Simulation summary

formula & space group & system & theory & remark & result & lab value \\
\hline
Ni3Pd & - & (111) thin film, about 8 Å thick & r2SCAN & - & density of states within about 0.2 eV of the Fermi energy 0.976 states/eV per atom; spin polarization P close to the Fermi level -78.27 %; maximum site-projected spin moment 0.914 μ_B & - \\
(111) L12 Fe3Ga surface & Pm-3m & 4.2 Å film & r2SCAN+rVV10 & - & electron work function 4.87 eV & - \\
ordered Ta0.6Nb0.4 & C2/m & - & MACE-MPA-0 (machine-learned potential) & - & Hill shear modulus 26.79 GPa; Young's modulus E in the Hill approximation 76.61 GPa; Poisson's ratio from the Hill-averaged bulk and shear moduli 0.430; speed of sound (longitudinal, polycrystalline) 4.063 km/s; S-wave velocity of the polycrystalline material 1.424 km/s; Debye temperature derived from elastic moduli 182.8 K & - \\
ordered InAs0.75P0.25 & Cm & - & PET-OMat-S (machine-learned potential) & - & mixing enthalpy with respect to P63mc InP and P63mc InAs 5.503 meV/atom & - \\
scandium fluoride (ScF3) & Pm-3m & - & PBE & - & average ε∞ 2.230; mean long-wavelength refractive index 1.493; extraordinary minus ordinary refractive index 0.000 & refractive index 1.401 (at 589 nm, only one index listed) \\
(11-20) LiMgH3 surface & R3c & 7.4 Å film & PBE+D3 & - & VBM depth below vacuum 5.55 eV & - \\
(001) AgTaS3 surface & Pnma & 12.3 Å film & HSE06@PBE & - & calculated bandgap 1.43 eV & - \\
stannite copper manganese tin sulfide & I-42m & - & r2SCAN & - & density of states within about 0.4 eV of the Fermi energy 0.096 states/eV per atom; spin polarization P close to the Fermi level 35.58 %; maximum site-projected spin moment 4.019 μ_B & ordered moment 4.28 μB (for Mn, at 2 K, by neutron diffraction, on a single crystal) \\
TiNiSi & P4/nmm & - & TPSS & - & density of states within about 0.4 eV of the Fermi energy 0.633 states/eV per atom & - \\
ZrWC & P3m1 & - & PET-MAD-S 1.6 (machine-learned potential) & - & Hill shear modulus 57.67 GPa; Young's modulus E in the Hill approximation 158.4 GPa; C11 377.1 GPa; C12 107.6 GPa; C13 132.7 GPa; C33 378.8 GPa & - \\
(100) ordered Sn0.5Ge0.5 surface & Pmna & 4.3 Å film, hydrogen-capped & PBEsol & - & conduction band minimum below the vacuum level 3.46 eV & - \\
ordered Sn0.5Si0.5O2 & C2221 & - & PBEsol & - & electron band mass 0.53 m_e & - \\
rock-salt ZrN & Fm-3m & neutral N interstitial, 32-atom cell & r2SCAN & - & density of states within about 0.4 eV of the Fermi energy 0.316 states/eV per atom & - \\
rutile-type iridium oxide & - & - & r2SCAN & - & a-axis lattice constant 4.507 Å; c-axis length 3.178 Å & a = 4.498, c = 3.154 Å (tetragonal) \\
lead selenide (PbSe) & I4/mmm & neutral lithium in an interstitial position, under +1% of biaxial strain in the (001) plane, 32-atom cell, Se-rich & optB88-vdW & doubtful: it includes the strain energy of another functional's geometry & energy of formation -0.47 eV & - \\
ordered W0.5Mo0.5N & P3m1 & neutral boron in an interstitial position, 36-atom cell, from the pure elements & PBE & - & energy of formation 0.05 eV & - \\